With PBEsol, we obtain for Hg₂Cd₄SeS₅ in P3m1 a C33 of 92.45 GPa, a C44 of 14.22 GPa, a polycrystalline Poisson's ratio ν (Hill average) of 0.372, a polycrystalline longitudinal elastic wave velocity v_l of 3.708 km/s, a transverse sound velocity v_t of the polycrystalline aggregate of 1.676 km/s and a θ_D from the mean sound velocity of 191.2 K.

With LDA, we obtain for Janus PtSSe in P3m1 a C33 of 67.84 GPa and a C44 of 55.89 GPa.

With PBE, we obtain for CaSnO2S in P4/mmm (on the lattice of CaTiO2S) a C33 of 234.4 GPa, a C44 of 34.66 GPa, a polycrystalline Poisson's ratio ν (Hill average) of 0.315, a polycrystalline longitudinal elastic wave velocity v_l of 7.411 km/s, a transverse sound velocity v_t of the polycrystalline aggregate of 3.849 km/s and a θ_D from the mean sound velocity of 519.8 K.

Calculations on In₃P₂As in P3m1 with r2SCAN yield a C33 of 122.7 GPa, a C44 of 28.33 GPa, a polycrystalline Poisson's ratio ν (Hill average) of 0.285, an estimated Vickers hardness (empirical correlation) of 4.891 GPa, a polycrystalline longitudinal elastic wave velocity v_l of 4.642 km/s and a transverse sound velocity v_t of the polycrystalline aggregate of 2.545 km/s.

Calculations on YCaPS in P4/mmm with PBEsol yield a C33 of 171.5 GPa and a C44 of 42.03 GPa.

Calculations on ScInN2 in P4/mmm with PBEsol yield a C33 of 310.6 GPa and a C44 of 129.1 GPa.

With GFN1-xTB (tight binding), we obtain for TaMo3S8 in P-6m2 a C33 of 86.78 GPa and a C44 of 6.46 GPa.

With PBE+D3(BJ), we obtain for MoNbS₂Se₂ in P3m1 a C33 of 66.10 GPa, a C44 of 10.42 GPa and a polycrystalline Poisson's ratio ν (Hill average) of 0.269.

Calculations on GaY₃N₄ in R3̄m with r2SCAN yield a C33 of 343.0 GPa, a C44 of 83.19 GPa, a polycrystalline Poisson's ratio ν (Hill average) of 0.328, a polycrystalline longitudinal elastic wave velocity v_l of 6.617 km/s, a transverse sound velocity v_t of the polycrystalline aggregate of 3.349 km/s and a θ_D from the mean sound velocity of 471.5 K.

Calculations on 4H-C with PBEsol yield a C33 of 1279 GPa, a C44 of 479.4 GPa, a polycrystalline Poisson's ratio ν (Hill average) of 0.078, an estimated Vickers hardness (empirical correlation) of 80.04 GPa, a polycrystalline longitudinal elastic wave velocity v_l of 18.08 km/s and a transverse sound velocity v_t of the polycrystalline aggregate of 12.23 km/s. In experiments on C (Fd-3m), the transverse speed of sound is 12.35 km/s (295 K, Voigt-Reuss-Hill average of measured elastic constants). In experiments on C (diamond, Fd-3m), the Poisson's ratio is 0.07 (CVD), the Knoop hardness is 8000 kgf/mm² (natural) and the longitudinal speed of sound is 18000 m/s (average value).

With LDA, we obtain for Al4TeSeS2 in P3m1 a C33 of 35.09 GPa, a C44 of 9.67 GPa and a polycrystalline Poisson's ratio ν (Hill average) of 0.246.

With PBE, we obtain for Cd₂SeTe in P3m1 a C33 of 66.56 GPa, a C44 of 10.86 GPa, a polycrystalline Poisson's ratio ν (Hill average) of 0.353, a polycrystalline longitudinal elastic wave velocity v_l of 3.234 km/s, a transverse sound velocity v_t of the polycrystalline aggregate of 1.542 km/s and a θ_D from the mean sound velocity of 160.2 K.

Calculations on rhombohedral BN with GFN1-xTB (tight binding) yield a C33 of 10.38 GPa and a C44 of 0.44 GPa.

With r2SCAN+D3(BJ), we obtain for wurtzite ZnSe in P63mc a C33 of 133.8 GPa, a C44 of 25.10 GPa, a polycrystalline Poisson's ratio ν (Hill average) of 0.307, a polycrystalline longitudinal elastic wave velocity v_l of 4.491 km/s, a transverse sound velocity v_t of the polycrystalline aggregate of 2.370 km/s and a θ_D from the mean sound velocity of 280.5 K. As measured, ZnSe (F-43m) has a Poisson's ratio of 0.28 (polycrystal, CVD), a longitudinal speed of sound of 4.27 km/s (298 K) and a transverse speed of sound of 2.46 km/s. As measured, ZnSe (zincblende, F-43m) has a Debye temperature of 271 K (calorimetric, low-temperature limit).

Calculations on rutile HfO₂ in P4₂/mnm with PBE yield a C33 of 480.6 GPa, a C44 of 109.9 GPa and a polycrystalline Poisson's ratio ν (Hill average) of 0.289. In the lab, HfO2 (phase not stated) shows a Poisson's ratio of 0.25 (bulk value).

Calculations on Ga3PAs2 in P3m1 with PBEsol+D3(BJ) yield a C33 of 154.9 GPa, a C44 of 40.35 GPa, a polycrystalline Poisson's ratio ν (Hill average) of 0.250, an estimated Vickers hardness (empirical correlation) of 6.945 GPa, a polycrystalline longitudinal elastic wave velocity v_l of 5.260 km/s and a transverse sound velocity v_t of the polycrystalline aggregate of 3.037 km/s.

Calculations on CdZn2Se3 in P3m1 with PBEsol yield a C33 of 108.7 GPa, a C44 of 19.35 GPa, a polycrystalline Poisson's ratio ν (Hill average) of 0.333, a polycrystalline longitudinal elastic wave velocity v_l of 4.041 km/s, a transverse sound velocity v_t of the polycrystalline aggregate of 2.023 km/s and a θ_D from the mean sound velocity of 233.7 K.

Calculations on BAs in P-6m2 with LDA yield a C33 of 21.82 GPa, a C44 of 6.01 GPa and a polycrystalline Poisson's ratio ν (Hill average) of 0.237. When BAs (cubic, F-43m) is measured, the Poisson's ratio is 0.22.

Calculations on MgHgS2 in P-4m2 (on the lattice of CdHgS2) with PBE yield a C33 of 53.02 GPa and a C44 of 25.72 GPa.

Calculations on SnZrTe in P4/nmm with PBE yield a C33 of 163.9 GPa, a C44 of 52.00 GPa, a polycrystalline Poisson's ratio ν (Hill average) of 0.235, a polycrystalline longitudinal elastic wave velocity v_l of 4.517 km/s, a transverse sound velocity v_t of the polycrystalline aggregate of 2.657 km/s and a θ_D from the mean sound velocity of 301.1 K.

With LDA, we obtain for CaGa2Se4 in I-4 a C33 of 30.36 GPa, a C44 of 18.82 GPa, a polycrystalline Poisson's ratio ν (Hill average) of 0.279, a polycrystalline longitudinal elastic wave velocity v_l of 3.421 km/s, a transverse sound velocity v_t of the polycrystalline aggregate of 1.895 km/s and a θ_D from the mean sound velocity of 215.9 K.

Calculations on SnSi₇ in P4̄m2 with PBEsol yield a C33 of 134.1 GPa, a C44 of 61.65 GPa, a polycrystalline Poisson's ratio ν (Hill average) of 0.236, an estimated Vickers hardness (empirical correlation) of 7.928 GPa, a polycrystalline longitudinal elastic wave velocity v_l of 7.137 km/s and a transverse sound velocity v_t of the polycrystalline aggregate of 4.197 km/s.

With GFN1-xTB (tight binding), we obtain for MoSSe in P-3m1 (remark: doubtful: it relaxed to a cell whose proportions differ from the given one's by over 8%) a C33 of 61.59 GPa, a C44 of 5.79 GPa and a polycrystalline Poisson's ratio ν (Hill average) of 0.304.

Calculations on Li₄PCl in R3̄m with PBEsol yield a C33 of 35.83 GPa and a C44 of 12.11 GPa.

Calculations on GaP in P6₃mc (on the lattice of GaAs) with LDA yield a C33 of 134.6 GPa, a C44 of 41.68 GPa, a polycrystalline Poisson's ratio ν (Hill average) of 0.132, a polycrystalline longitudinal elastic wave velocity v_l of 5.517 km/s, a transverse sound velocity v_t of the polycrystalline aggregate of 3.594 km/s and a θ_D from the mean sound velocity of 417.4 K. Measurements on unstrained GaP (F-43m) find a Poisson's ratio of 0.31 (single crystal), a longitudinal speed of sound of 6.32 km/s (298 K), a transverse speed of sound of 3.75 km/s and a Debye temperature of 446 K (300 K).

Calculations on MoW₃S₈ in P6̄m2 with rVV10 yield a C33 of 57.19 GPa and a C44 of 14.21 GPa.

Calculations on trigonal Se in P3₂21 with PBEsol yield a C33 of 104.9 GPa, a C44 of 39.63 GPa, a polycrystalline Poisson's ratio ν (Hill average) of 0.225 and a θ_D from the mean sound velocity of 219.7 K. Experimentally, it has a C33 of 74.1 GPa (hexagonal, single crystal, 300 K), a C44 of 14.8 GPa (trigonal, single crystal, 298 K), a Poisson's ratio of 0.27 (from measured elastic constants, ultrasonic) and a Debye temperature of 151.7 K (hexagonal, calorimetric, low-temperature limit, below 4 K).

With r2SCAN+rVV10, we obtain for ZnGe₂HfO₅ in P3m1 a C33 of 29.52 GPa, a C44 of 3.59 GPa and a polycrystalline Poisson's ratio ν (Hill average) of 0.353.

Calculations on SnGe₃ in P4̄m2 with LDA yield a C33 of 105.8 GPa, a C44 of 52.91 GPa, a polycrystalline Poisson's ratio ν (Hill average) of 0.220, an estimated Vickers hardness (empirical correlation) of 6.506 GPa, a polycrystalline longitudinal elastic wave velocity v_l of 4.588 km/s and a transverse sound velocity v_t of the polycrystalline aggregate of 2.749 km/s.

Calculations on ZnCdTe₂ in I4̄2d with LDA yield a C33 of 62.53 GPa, a C44 of 24.49 GPa, a polycrystalline Poisson's ratio ν (Hill average) of 0.335, a polycrystalline longitudinal elastic wave velocity v_l of 3.501 km/s, a transverse sound velocity v_t of the polycrystalline aggregate of 1.743 km/s and a θ_D from the mean sound velocity of 186.2 K.

With r2SCAN, we obtain for A-La₂O₃ a C33 of 133.8 GPa and a C44 of 63.76 GPa.

With r2SCAN+D3(BJ), we obtain for ZnCdGaSc3O8 in R3m a C33 of 263.0 GPa, a C44 of 53.88 GPa, a polycrystalline Poisson's ratio ν (Hill average) of 0.331, a polycrystalline longitudinal elastic wave velocity v_l of 7.049 km/s, a transverse sound velocity v_t of the polycrystalline aggregate of 3.545 km/s and a θ_D from the mean sound velocity of 517.7 K.